DFT results

At the HSE06 level, a neutral Te vacancy (site 3 of 5) in Cd3 Hg3 S1 Te5 (space group Cm, #8) (36-atom simulation cell) shows a theoretical largest spacing between adjacent energy levels near the Fermi level of 1.096 eV and a theoretical HOMO-LUMO energy gap ΔEHL of 1.096 eV.

At the PBE level, the (10-10) face of ordered Hf0.5Zr0.5C (space group R-3m, #166) (5.7 Å thick) shows an electron work function of 3.95 eV.

At the PBEsol level, the (010) face of Nb1 Si4 Ti1 (space group Amm2, #38) (5.3 Å thick) shows a surface energy of 2.19 J m⁻².

According to PBEsol, the (11-20) surface of Al3InAsSb3 (space group R3m) (4.3 Å film) has a surface energy of 0.72 J m⁻².

At the r²SCAN level, C7 Si5 (space group P1, #1) shows a hole eff. mass (directional harmonic avg.) of 0.360 mₑ.

At the r²SCAN+D3(BJ)-ATM+SOC level, the (110) surface of PtAgCuZn (space group Pmm2) (4.5 Å film) (remark: doubtful: it includes the strain energy of another functional's geometry) shows a surface energy of 1.39 J m⁻².

At the LDA level, the (11-20) face of C1 N1 Ti2 (space group R-3m, #166) (6.0 Å thick) shows a mean nearest-neighbor separation of 1.984 Å, a film thickness measured between the outermost atomic centers of 4.473 Å and a shortest interatomic distance of 1.952 Å.

At the r²SCAN+SOC level, neutral interstitial Tl in Pt1 Tl2 (space group I4/mcm, #140) (24-atom simulation cell) shows a N(E) within ~0.4 eV of EF of 0.411 states/eV per atom.

At the r²SCAN level, substitutional Hf in copper (1 of 27 replaced) shows a ΔE_sub of 0.46 eV.

According to LDA, NbWS3Se (space group P3m1) (remark: doubtful) has a N(E) within ~0.4 eV of EF of 0.388 states/eV per atom.

As measured, La2O2S (P-3m1) has a = 4.051, c = 6.943 Å (hexagonal) and a density of 5.81 g/cm³ (hexagonal). At the PBE level, hexagonal lanthanum oxysulfide shows a lattice parameter along the a axis of 4.069 Å, a c lattice constant of 6.969 Å, a mass per unit volume of 5.681 g/cm3, a mean nearest-neighbor separation of 2.552 Å and a shortest interatomic distance of 2.427 Å.

According to PBE+D3(BJ), the (11-20) face of ordered AlP0.5As0.5 (space group R3m, #160) (9.9 Å thick) has an EA of 4.69 eV.

At the r²SCAN level, the (010) face of α-vanadium(V) oxide (space group Pmmn, #59) (17.4 Å thick) shows an ionization potential of 6.90 eV.

At the PBEsol level, Cu1 Ti2 (space group I4/mmm, #139) shows a mean atomic volume of 14.9 Å³ per atom.

According to PBE+D3(BJ), the (010) surface of InGaAl2N4 (space group Cm) (8.1 Å film) has an EA of 3.98 eV.

According to PBE+D3(BJ), Br replacing S in Hf1 Re1 S2 Se2 (space group P-6m2, #187) (1 of 8 replaced) has a N(E) within ~0.4 eV of EF of 0.531 states/eV per atom.

According to PBE, the (010) surface of Ge2STe (space group Cm) (10.1 Å film) has a mean nearest-neighbor separation of 2.528 Å, a film thickness measured between the outermost atomic centers of 8.300 Å and a shortest interatomic distance of 2.264 Å.

At the PET-OMat-S (machine-learned potential) level, P substituting for Se in rock-salt LaSe (space group Fm-3m) (1 in 16) shows a ΔE_sub of 0.44 eV.

At the PBE level, the (100) face of Hf1 N4 Nb3 (space group Imm2, #44) (6.0 Å thick) shows a surface energy of 2.39 J m⁻².

According to PBEsol, the (100) face of ordered ZnS0.8Te0.2 (space group I-4m2, #119) (5.9 Å thick) has an ionization potential of 5.01 eV.

According to MACE-MPA-0 (machine-learned potential), a neutral Zn vacancy in Li1 Zn3 (space group P6_3/mmc, #194) (Zn-rich limit, 24-atom supercell) has a formation energy E_f of 0.78 eV.

According to PET-OMat-S (machine-learned potential), Ag1 In1 Ni1 (space group I4mm, #107) has a ΔHf of 0.04 eV/atom.

At the PBE level, the (100) surface of ZrTiSiGe (space group P21/m) (9.7 Å film) shows a N(E) within ~0.2 eV of EF of 0.855 states/eV per atom.

According to PBEsol, Ru1 Si2 Zr1 (space group Pmc2_1, #26) has a N(E) within ~0.2 eV of EF of 0.472 states/eV per atom.

According to r²SCAN, GaAl5Sb5As (space group Pmm2) has a ΔHf of -0.30 eV/atom.

At the r²SCAN level, the (100) face of ordered Ge0.5Si0.5O2 (space group C2/m, #12) (4.4 Å thick) shows an ionization potential of 6.69 eV.

At the LDA level, S4 Sn1 Zr1 (space group P2/m, #10) (remark: doubtful: it includes the strain energy of another functional's geometry) shows a ΔHf of -1.03 eV/atom.

Measurements on Cu1 Nb1 O3 (C2/m) find a volume of 13.54 Å³/atom (diffraction). At the SevenNet-0 (machine-learned potential) level, Cu1 Nb1 O3 (space group R-3c, #167) shows a mean atomic volume of 11.5 Å³ per atom.

At the PBEsol level, neutral interstitial C in C1 Re2 (space group P6_3/mmc, #194) (24-atom simulation cell) shows a displacement d_max of the most displaced host atom of 0.093 Å.

At the PBEsol level, Fe7 Mo6 (space group R-3m, #166) shows a N(E) within ~0.4 eV of EF of 1.212 states/eV per atom, a spin polarisation in the vicinity of the Fermi level of -5.46 % and a maximum spin magnetic moment on a single atom of 0.760 μB.

According to PBE+D3, S substituting for N (site 3 of 8) in Ge3Si3N8 (space group Pm) (1 in 16) (remark: doubtful: it includes the strain energy of another functional's geometry) has a ΔE_sub of 3.17 eV.

According to PBE, BaSnHf2O6 (space group Pmm2) has a theoretical electronic band gap of 3.20 eV.